CdNi$_{6}$Pr$_{12}$ in Im$\bar{3}$, no. 204 was studied in r2SCAN+rVV10, where its K$_{0}$ equals 48 GPa.
Rh$_{7}$Tm$_{4}$Ge$_{6}$ in Im$\bar{3}$m, no. 229 was studied in r²SCAN, where its K$_{0}$ equals 154 GPa.
Within r²SCAN, TbPt4Ag in Cmmm is found to have a K$_{0}$ of 160 GPa.
Sc2AuZn16 in R3m was studied in r²SCAN, where its K$_{0}$ equals 102 GPa.
V$_{47}$HfN$_{24}$ in Cm, no. 8 was studied in r²SCAN, where its K$_{0}$ equals 284 GPa.
Fe$_{4}$P$_{7}$O$_{24}$ in P$\bar{1}$, no. 2 was studied in r2SCAN+U, where its K$_{0}$ equals 85 GPa.
Within r²SCAN, NaRbS in P4/nmm, no. 129 is found to have a K$_{0}$ of 25 GPa.
Within r²SCAN, Cu7Ga5 in P-1 is found to have a K$_{0}$ of 127 GPa.
ZnCd$_{2}$Te$_{2}$Se in Cc, no. 9 was studied in r2SCAN+rVV10, where its K$_{0}$ equals 49 GPa.
Within r2SCAN+rVV10, Sr3Mg7Sn4 in C2/m is found to have a K$_{0}$ of 41 GPa.
Within r²SCAN, BeY$_{4}$Br$_{5}$ in C2/m, no. 12 is found to have a K$_{0}$ of 28 GPa.
TlMgF3 in Pm-3m was studied in r2SCAN+rVV10, where its K$_{0}$ equals 84 GPa.
Within r2SCAN+rVV10, BaCu2GeTe4 in Ama2 is found to have a K$_{0}$ of 28 GPa.
Fe$_{5}$Nd$_{3}$O$_{12}$ in Ia$\bar{3}$d, no. 230 was studied in r2SCAN+U, where its K$_{0}$ equals 160 GPa.
Within r²SCAN, NbSi in Pnma, no. 62 is found to have a K$_{0}$ of 197 GPa.
Ta2OsAl3 in P63/mmc was studied in r²SCAN, where its K$_{0}$ equals 204 GPa.
Within r²SCAN, TaNb2Ru3 in Pmma is found to have a K$_{0}$ of 251 GPa.
AgPrAsP in P2$_{1}$/m, no. 11 was studied in r2SCAN+rVV10, where its K$_{0}$ equals 81 GPa.
Within r2SCAN+rVV10, rutile-type iridium dioxide is found to have a K$_{0}$ of 307 GPa.
Within PBEsol, Ti2Se in Pnnm is found to have a K$_{0}$ of 143 GPa.
PbSrO$_{2}$ in P2$_{1}$/m, no. 11 was studied in r²SCAN, where its K$_{0}$ equals 22 GPa.
Al$_{5}$Cu$_{2}$Zr in I4/mmm, no. 139 was studied in r²SCAN, where its K$_{0}$ equals 121 GPa.
Within r²SCAN, Ni$_{4}$YP$_{2}$ in P4$_{2}$/mnm, no. 136 is found to have a K$_{0}$ of 182 GPa.
Within r²SCAN, GdLiO$_{2}$ in Pnma, no. 62 is found to have a K$_{0}$ of 119 GPa.
CuC$_{2}$H$_{4}$SI in P$\bar{1}$, no. 2 was studied in r2SCAN+rVV10, where its K$_{0}$ equals 17 GPa.
chalcopyrite zinc germanium arsenide was studied in r²SCAN, where its K$_{0}$ equals 70 GPa.
Ti$_{3}$GeC$_{2}$ MAX phase was studied in PBEsol, where its K$_{0}$ equals 190 GPa. Experiment gives Ti3GeC2 (P63/mmc) a bulk modulus of 197 GPa (powder, diamond-anvil X-ray diffraction).
Within r²SCAN, A15 Nb3Pt in Pm-3n is found to have a K$_{0}$ of 216 GPa.
Within r²SCAN, Al$_{5}$Co$_{6}$Mn in P$\bar{3}$m1, no. 164 is found to have a K$_{0}$ of 189 GPa.
Within r2SCAN+rVV10, BiCu2O4 in I41/a is found to have a K$_{0}$ of 162 GPa.
AuCa$_{2}$Si$_{2}$ in C2/m, no. 12 was studied in r²SCAN, where its K$_{0}$ equals 45 GPa.
Within r²SCAN, NiSi$_{3}$P$_{4}$ in I$\bar{4}$2m, no. 121 is found to have a K$_{0}$ of 116 GPa.